Computed values

formula & symmetry & measured & method & remark & result \\
\hline
stannite copper cadmium tin selenide & I-42m & a = 5.826 Å (tetragonal) & RPBE & - & lattice constant a 5.995 Å; lattice constant c 11.763 Å \\
3R-silver indium oxide & - & a = 3.276, c = 18.875 Å (3-layer polytype, powder X-ray diffraction) & LDA & - & lattice constant a 3.243 Å; lattice constant c 18.607 Å \\
trirutile zinc antimonate & - & a = 4.66, c = 9.24 Å (tetragonal) & PBE+D3 & - & lattice constant a 4.713 Å; lattice constant c 9.387 Å \\
EuMg2Sb2 & P-3m1 & a = 4.653, c = 7.667 Å (trigonal CaAl2Si2-type, single crystal, 6.6 K, single-crystal neutron diffraction) & r2SCAN & - & lattice constant a 4.702 Å; lattice constant c 7.710 Å \\
hexagonal Ti2Ga & P6_3/mmc & a = 4.51 Å (NiAs type) & r2SCAN & - & lattice constant a 4.526 Å; lattice constant c 5.481 Å \\
rock-salt europium sulfide & - & a = 5.968 Å (fcc, 298 K) & r2SCAN & - & lattice constant a 5.850 Å \\
CdCl2-type cobalt chloride & - & a = 3.544 Å (CdCl2 type) & revPBE & it relaxed far from the starting structure & lattice constant a 3.612 Å; lattice constant c 23.604 Å \\
L12 LiAl3 & - & a = 4.01 Å (δ' (L12)) & r2SCAN & - & lattice constant a 3.996 Å \\
rock-salt TaC & Fm-3m & a = 4.456 Å & r2SCAN & - & lattice constant a 4.462 Å \\
monoclinic Ga4SnS7 & Pc & a = 7.269, b = 6.361, c = 12.408 Å (293 K, X-ray diffraction, on the paper's own axes) & BLYP & - & lattice constant a 7.575 Å; lattice constant b 6.662 Å; lattice constant c 12.995 Å; cell angle β 105.66 degrees \\
tungsten & - & a = 3.17 Å (bcc, 298 K) & r²SCAN+D3 & - & lattice constant a 3.158 Å \\
calcite calcium carbonate & - & a = 4.99, c = 17.062 Å (calcite, powder, precipitated at 80 C, no additive, XRD) & r²SCAN+D3 & - & lattice constant a 4.994 Å; lattice constant c 16.849 Å \\